r²SCAN gives ordered Sc0.6Al0.4N (R-3m) ((0001) biaxial strain, ε = +2%) a minimum optical phonon frequency ω_min at the Γ point (imaginary modes negative) of 119.0 cm-1.
DFT-LDA gives NiPtPb2 (P-3m1) an average DOS within approximately ±0.2 eV of the Fermi level of 0.456 states/eV per atom and an average electron speed at the Fermi level of 8.267 10⁵ m/s.
rVV10 gives S4Te2Zr3 (P3m1) a calculated energy gap of 0.0 eV.
r²SCAN predicts that C3MoNbW (Cm) has a λ_ep of 0.500 and an electronic mean free path ℓ at 300 K of 4.814 nm.
HSE gives ilmenite-type LN ((11-20) biaxial strain, ε = -2%) a lattice parameter c of 14.00 Å, a mass density of 4.532 g cm⁻³, an average nearest-neighbor distance of 1.915 Å, a min. O–1NN distance of 1.867 Å, a longest O–neighbour distance in the first coordination sphere of 2.280 Å and a strain perpendicular to the (11-20) plane of 1.220 %. When unstrained LiNbO3 (R-3) is measured, a = 5.212, c = 14.356 Å (diffraction). When unstrained LiNbO3 (R3c) is measured, the density is 4700 kg/m³ (single crystal, trigonal 3m).
HSE gives Al3CoIr2Ti3 (P-62m) an elastic constant C13 of 108.2 GPa, an elastic constant C33 of 301.6 GPa, an elastic constant C44 of 101.6 GPa, a largest atomic spin magnetic moment of 1.080 Bohr magnetons, a Hill-averaged Poisson ratio of 0.281 and a longitudinal wave velocity of the polycrystalline aggregate of 6.046 km s⁻¹.
evGW@r2SCAN gives BiSbSSe2 (P3m1) a calculated energy gap of 0.7 eV.
GGA-PBEsol gives ordered LaGe0.5Si0.5 (Amm2) an average DOS within approximately ±0.2 eV of the Fermi level of 0.889 states/eV per atom, an average electron speed at the Fermi level of 3.074 10⁵ m/s, a modulus of rigidity (Hill average) of 40.11 GPa, a Hill-averaged Young's modulus of 100.9 GPa, a ħω_p (directional average) of 3.305 eV and a ρ_0λ averaged over transport directions of 16.66 10⁻¹⁶ Ω m².